Q: What does r2SCAN give for Ge1 Li2 Mg1 Te4 [I-4] ((001) in-plane biaxial strain of +2%)?
A: The calculated lowest direct bandgap is 1.663 eV.

Task: estimate the mBEEF result for GeSb2S4 [R-3m] (-2% biaxial strain in the (0001) plane).
Answer: calculated lowest direct bandgap 0.758 eV

Task: estimate the LDA result for Al2 Ga2 N3 P1 [Cmm2].
Answer: calculated lowest direct bandgap 0.251 eV

Q: What does GW (G₀W₀@HSE06) give for B1 Cl2 Cs1 O3 Zn2 [R32]?
A: The calculated lowest direct bandgap is 7.595 eV.

Task: estimate the DD-RSH-CAM+SOC result for SrO [P42/mnm].
Answer: calculated lowest direct bandgap 5.496 eV
Experimentally, SrO (NaCl type, Fm-3m) has a smallest direct gap of 5.79 eV (single crystal, 2 K, direct gap at X point).

Task: estimate the TPSSh result for Br3 Sb1 [P-1] (under 3 GPa).
Answer: calculated lowest direct bandgap 2.578 eV

Q: What does PBEsol give for C2 Si1 Zr1 [P3m1] ((0001) in-plane biaxial strain of -2.4%)?
A: The calculated lowest direct bandgap is 0.348 eV.

Task: estimate the HSE06 result for cadmium zinc indium oxide (CdZn2In2O6) [R3m] ((11-20) in-plane biaxial strain of -1.5%).
Answer: calculated lowest direct bandgap 2.095 eV, strain energy per atom 3.440 meV per atom and mean in-plane stress σ∥ (positive = tensile) -2.703 GPa

Q: What does evGW0@PBEsol give for As1 B2 P1 [I-42d]?
A: The calculated lowest direct bandgap is 2.026 eV.

Q: What does HSE06 give for Ag1 Cd1 O4 P1 [I-4]?
A: The calculated lowest direct bandgap is 3.598 eV.

Task: estimate the HSE12 result for SrS2 [C2/c].
Answer: calculated lowest direct bandgap 2.921 eV

Task: estimate the HSE06 result for lead oxide (Pb3O4) [Pbam] ((100) in-plane biaxial strain of -1.5%).
Answer: calculated lowest direct bandgap 2.518 eV

Task: estimate the PBEsol result for Cd1 S3 Se1 Zn3 [R3m].
Answer: calculated lowest direct bandgap 1.287 eV

Q: What does HSE06 give for scandium yttrium gallium nitride (Sc3Y2GaN6) [P-6m2]?
A: The calculated lowest direct bandgap is 2.367 eV.

Q: What does LMBJ give for sodium aluminum selenide (NaAlSe2) [C2] (uniaxially strained by +2.4% along [010]) (remark: doubtful: the run may have ended in a false, metastable or unconverged electronic or spin state)?
A: The calculated lowest direct bandgap is 5.212 eV.

Task: estimate the DD-RSH-CAM result for Ag1 As1 O4 Zn1 [I-4].
Answer: calculated lowest direct bandgap 5.523 eV

Task: estimate the r²SCANh result for Cd4 S1 Se2 Te1 [R3m].
Answer: calculated lowest direct bandgap 0.915 eV

Task: estimate the HSE06 result for NaInSTe [Cc].
Answer: calculated lowest direct bandgap 2.390 eV

Task: estimate the PBEsol result for magnesium zinc oxide (MgZn2O3) [P3m1].
Answer: calculated lowest direct bandgap 1.217 eV
In experiments on MgZn2O3 (alloy, P63mc), the band gap is 3.99 eV (film, optical transmission).

Q: What does DD-PBE0 give for magnesium cadmium sulfide (MgCdS2) [R3m] ((0001) in-plane biaxial strain of +1.5%)?
A: The calculated lowest direct bandgap is 3.226 eV.

Q: What does PBE0@PBE give for rubidium lanthanum selenide (RbLaSe2) [R-3m]?
A: The calculated lowest direct bandgap is 4.150 eV.

Q: What does HSE06+D3(BJ) give for Pt2 Se5 Te1 Ti1 [Cm] (fixed ZrPt2Se5Te cell)?
A: The calculated lowest direct bandgap is 0.501 eV.

Q: What does B3PW91 give for CsLuSe2 [P63/mmc]?
A: The calculated lowest direct bandgap is 3.734 eV.

Q: What does HSE06 give for strontium lead fluoride (SrPbF6) [Fm-3m]?
A: The calculated lowest direct bandgap is 6.103 eV.